According to r²SCAN-L, B3Ru2 [No. 194] (5 GPa) has a N(E) within ~0.2 eV of E_F of 0.203 states/eV per atom.

According to rev-vdW-DF2, AuClS2 [No. 20] (same cell size and shape as AuS2Br) has a shear modulus (VRH average) of 5.81 GPa, an E_Hill of 14.92 GPa and a Poisson's ratio (Voigt–Reuss–Hill average) of 0.284.

At the TM level, CSe2Ti6 [No. 12] shows an E_form of -0.87 eV atom⁻¹.

According to PBEsol, L12 Pd3Pu (remark: not the ground state; doubtful) has a N(E) within ~0.4 eV of E_F of 2.151 states/eV per atom and a maximum atom-resolved spin moment of 4.525 μ_B. Experimentally, it has an ordered moment of 0.8 μB (for Pu, neutron diffraction).

At the r2SCAN level, Al4PtRu3 [No. 166] (under biaxial strain of +0.75% in the (0001) plane) (remark: doubtful: the average over energy may be far from the value at the Fermi level itself, and can even change the other way) shows a N(E) within ~0.2 eV of E_F of 0.309 states/eV per atom.

According to HSE06, CuS3SnY [No. 11] (under biaxial strain of +3% in the (001) plane) has a computed VBM–CBM gap of 2.11 eV.

At the r²SCAN+SOC level, CaGe2O8Pb3 [No. 5] (uniaxially strained by +0.5% along [010]) (remark: doubtful) shows a hole conductivity effective mass (directional harmonic mean) of 1.774 m₀.

According to MS2, Mg2Mn2S3Se [No. 8] (uniaxially strained by +1% along [001]) has a total magnetic moment per atom of 0.00 μ_B/atom.

According to LDA, AlCuNi2 [No. 10] (remark: doubtful) has a ⟨v_F⟩ of 3.227 10⁵ m/s.

According to PET-OMAD-S (machine-learned potential), As3Ga2In2P [No. 216] has an E_form of -0.23 eV atom⁻¹.

According to r2SCAN, Co2MnPd9 [No. 123] (same cell size and shape as MnCo2Ni9) has a total magnetic moment per atom of 0.85 μ_B/atom.

At the r2SCAN level, Hg2Sn2AsSb3 [Fmm2] shows a computed VBM–CBM gap of 0.00 eV.

According to HSE06+D3(BJ), CuFO [No. 12] (remark: doubtful: it includes the strain energy of another functional's geometry) has an E_form of -0.67 eV atom⁻¹.

At the rVV10 level, GePb3Se4 [No. 12] shows a shear modulus (VRH average) of 13.20 GPa, an E_Hill of 34.03 GPa, a maximum zone-centre phonon frequency ω_max of the modelled cell of 203.0 cm-1, a ΔE relative to the Pm configuration of -2.865 meV per atom and a Poisson's ratio (Voigt–Reuss–Hill average) of 0.289.

At the r2SCAN level, SrMg3PbN4 [Cm] (-1.5% uniaxial strain along [001]) shows a computed VBM–CBM gap of 0.70 eV.

At the HSE06 level, Ba7Li2O40P12Pb2 [No. 2] shows an atomic volume of 14.8 Å³ per atom. Measurements on it find a volume of 14.33 Å³/atom (296 K, diffraction).

According to r2SCAN, Nb5Sb [No. 65] has a N(E) within ~0.2 eV of E_F of 0.768 states/eV per atom.

At the HISS level, carbon dioxide [No. 205] shows a computed VBM–CBM gap of 9.57 eV.

At the LDA level, C10H8Cl2F2N2Pt [No. 2] (0.5 GPa) shows a conduction-band effective mass of 2.07 m₀.

According to r²SCAN+D3(BJ), GeInS3 [No. 12] has a d_min(Ge–first shell) of 2.220 Å and a maximum first-shell bond length around germanium of 2.266 Å.

At the HSE06 level, C7Si9 [No. 156] (4 GPa) shows a N(E) within ~0.4 eV of E_F of 0.151 states/eV per atom.

At the r2SCAN level, Al3Pt2 [No. 164] (uniaxially strained by -1.2% along [0001]) shows a softest optical mode frequency at q = 0 (negative if unstable) of 114.3 cm-1.

According to MACE-MPA-0 (machine-learned potential), NaVCoP2 [I-4m2] has a softest optical mode frequency at q = 0 (negative if unstable) of 124.4 cm-1.

At the SCAN0 level, Br4InNa2Tl [No. 74] (remark: doubtful: it includes the strain energy of another functional's geometry) shows a ΔE relative to the P2/m ordered structure (46% unlike pairs) of 2.923 meV per atom.